GaAl3Mg2O8 (#8) by r²SCAN -> formation energy per atom -2.98 eV atom⁻¹
AlBSb2 (#122) by r²SCAN -> formation energy per atom 0.32 eV atom⁻¹
Fe4Si3Ge5 (C2) by GGA-PBEsol -> formation energy per atom -0.15 eV atom⁻¹
Bi3Ce2Li6As (#8) by PET-OMat-S (machine-learned potential) -> formation energy per atom -0.70 eV atom⁻¹
Sc2Zr2N3 (C2/m) by HSE (remark: doubtful: it includes the strain energy of another functional's geometry) -> formation energy per atom -1.70 eV atom⁻¹
Pb4MgSe5 (#12) by r2SCAN+rVV10 (remark: doubtful: it includes the strain energy of another functional's geometry) -> formation energy per atom -0.82 eV atom⁻¹
Ni4ZrHf2As4 (#121) by r²SCAN -> formation energy per atom -0.79 eV atom⁻¹
Mn5La2B4 (#69) by GGA-PBEsol -> formation energy per atom -0.25 eV atom⁻¹
SnCo3Ta2 (#194) by PET-OMat-S (machine-learned potential) -> formation energy per atom -0.12 eV atom⁻¹
Sc4Te3Se (#12) by GGA-PBEsol -> formation energy per atom -1.30 eV atom⁻¹
BiGdO3 (#8) by GGA-PBEsol -> formation energy per atom -2.38 eV atom⁻¹
Be8Hf3Zr (Fmmm) by r²SCAN -> formation energy per atom -0.20 eV atom⁻¹
NbRuCo (P63/mmc) by HSE (remark: doubtful: it includes the strain energy of another functional's geometry) -> formation energy per atom -0.11 eV atom⁻¹
RbCsO (#160) by GGA-PBEsol -> formation energy per atom -1.01 eV atom⁻¹
Nb2PdSi2 (P4/mbm) by vdW-DF2 (remark: doubtful: it includes the strain energy of another functional's geometry) -> formation energy per atom -0.27 eV atom⁻¹
Y2Cu2Te (P-6m2) by DFT-LDA -> formation energy per atom -0.73 eV atom⁻¹
Al4Ga4AsSb7 (#8) by DFT-LDA (remark: doubtful: it includes the strain energy of another functional's geometry) -> formation energy per atom -0.14 eV atom⁻¹
GaCu3Au3 (#176) by BLYP (remark: doubtful: it includes the strain energy of another functional's geometry) -> formation energy per atom 0.06 eV atom⁻¹
YPdSn (P-62m) by r²SCAN -> formation energy per atom -1.00 eV atom⁻¹
Al5Co2RhRu2 (#6) by GGA-PBEsol -> formation energy per atom -0.73 eV atom⁻¹
Zn3PtBa (#36) by HSE (remark: doubtful: it includes the strain energy of another functional's geometry) -> formation energy per atom -0.44 eV atom⁻¹
IrCs2Cl4Br2 (#139) by DFT-LDA (remark: doubtful: it includes the strain energy of another functional's geometry) -> formation energy per atom -1.63 eV atom⁻¹
Sn3Hg2CdAg6S6Se6 (#1) by r²SCAN -> formation energy per atom -0.31 eV atom⁻¹
AgF2 (#60) by r2SCAN+rVV10+SOC (remark: doubtful: it includes the strain energy of another functional's geometry) -> formation energy per atom -1.27 eV atom⁻¹; vs measured: AgF2 (Pbca): formation enthalpy -360.1 kJ/mol (at 298 K, from a thermochemical table)
Sc3YMg3 (#176) by GGA-PBEsol -> formation energy per atom 0.01 eV atom⁻¹
Pb4Mg3S3Se4 (#160) by MACE-MPA-0 (machine-learned potential) -> formation energy per atom -0.83 eV atom⁻¹
AlCr2 (#164) by MS-PBEl (remark: doubtful: it includes the strain energy of another functional's geometry) -> formation energy per atom 0.00 eV atom⁻¹; vs measured: AlCr2 (C11, I4/mmm): formation enthalpy -32.7 kJ/mol
Sr4SbAsBr2 (#11) by r²SCAN -> formation energy per atom -1.82 eV atom⁻¹
TiTa4C4 (I4/m) by HSE (remark: doubtful: it includes the strain energy of another functional's geometry) -> formation energy per atom -0.83 eV atom⁻¹
Zr3Hf2Se4Te6 (#8), free-standing 2D crystal, 1-layer slab by PET-OMat-S (machine-learned potential) (remark: doubtful: it includes the strain energy of another functional's geometry) -> formation energy per atom -1.06 eV atom⁻¹
wolframite-type MgMoO4 (P2/c) by rSCAN (remark: doubtful: it includes the strain energy of another functional's geometry) -> formation energy per atom -2.55 eV atom⁻¹; vs measured: MgMoO4 (C2/m): formation enthalpy -329.9 kcal/mol (298 K)
RhAsS (Pmn21) by SOGGA (remark: doubtful: it includes the strain energy of another functional's geometry) -> formation energy per atom -0.66 eV atom⁻¹